Simulation summary

formula; symmetry; method; remark; result; experimental value
Ag1 Cl2 Na1; R-3m, rhombohedral; hybrid DFT (HSE06); -; "calculated smallest valence-to-conduction band separation at the same k-point 4.24 eV; calculated band-gap energy (incl. SOC) 4.08 eV"; -
α-Y2Si2O7; P-1; hybrid DFT (HSE06); -; "calculated smallest valence-to-conduction band separation at the same k-point 6.68 eV; calculated band-gap energy (incl. SOC) 6.54 eV"; -
F1 H4 In3 O6; P21, monoclinic; HSE06+D3; -; "calculated smallest valence-to-conduction band separation at the same k-point 3.15 eV; calculated band-gap energy (incl. SOC) 3.15 eV; D_calc 5.10 g cm⁻³; E_compound − E_competing phases 64 meV atom⁻¹"; -
Li1 Mg1 Na1 Si1 Te4; Pc, monoclinic; hybrid DFT (HSE06); -; "calculated smallest valence-to-conduction band separation at the same k-point 2.72 eV; calculated band-gap energy (incl. SOC) 2.37 eV"; -
mercury ferrite (HgFe2O4); Fd-3m, cubic; hybrid DFT (HSE06); -; "calculated smallest valence-to-conduction band separation at the same k-point 2.44 eV; calculated band-gap energy (incl. SOC) 2.43 eV"; -
In2Ge2O7; Fd-3m; hybrid DFT (HSE06); -; "calculated smallest valence-to-conduction band separation at the same k-point 3.12 eV; calculated band-gap energy (incl. SOC) 3.09 eV"; In2Ge2O7 (C2/m): band gap 4.43 eV
magnesium gallium selenide (MgGa2Se4); P2/m, monoclinic; hybrid DFT (HSE06); -; calculated smallest valence-to-conduction band separation at the same k-point 2.26 eV; MgGa2Se4 (defect chalcopyrite-like, tetragonal, I-4): band gap 2.96 eV (powder, 300 K, UV-Vis-NIR diffuse reflectance)
α-CdSO4; Pmn21; hybrid DFT (HSE06); -; "calculated smallest valence-to-conduction band separation at the same k-point 5.70 eV; calculated band-gap energy (incl. SOC) 5.33 eV"; -
B1 Cs1 P4 Si3; P1, triclinic; hybrid DFT (HSE06); -; "calculated smallest valence-to-conduction band separation at the same k-point 2.23 eV; calculated band-gap energy (incl. SOC) 2.14 eV"; -
As2 Ca10 S7; P21/c, monoclinic; r2SCANh; -; "calculated smallest valence-to-conduction band separation at the same k-point 1.94 eV; calculated band-gap energy (incl. SOC) 1.93 eV; D_calc 2.75 g cm⁻³; E_compound − E_competing phases 24 meV atom⁻¹"; -
Na2PbS2; P-3; hybrid DFT (HSE06); -; "calculated smallest valence-to-conduction band separation at the same k-point 2.42 eV; calculated band-gap energy (incl. SOC) 2.17 eV"; -
Ca1 S5 Si2; C2/m, monoclinic; hybrid DFT (HSE06); -; calculated smallest valence-to-conduction band separation at the same k-point 2.68 eV; -
Au1 Bi1 O2; P-1, triclinic; r2SCANh; -; "calculated smallest valence-to-conduction band separation at the same k-point 1.57 eV; D_calc 9.53 g cm⁻³"; -
Cs1 O2 Pr1; P63/mmc, hexagonal; hybrid DFT (HSE06); 4f levels left out; "calculated smallest valence-to-conduction band separation at the same k-point 4.29 eV; calculated band-gap energy (incl. SOC) 4.20 eV"; -
O8 Sn3 Zr1; Pmmm, orthorhombic; hybrid DFT (HSE06); -; "calculated smallest valence-to-conduction band separation at the same k-point 3.14 eV; calculated band-gap energy (incl. SOC) 3.14 eV"; -
Bi1 O9 V3; C2221, orthorhombic; hybrid DFT (HSE06); -; calculated smallest valence-to-conduction band separation at the same k-point 4.06 eV; -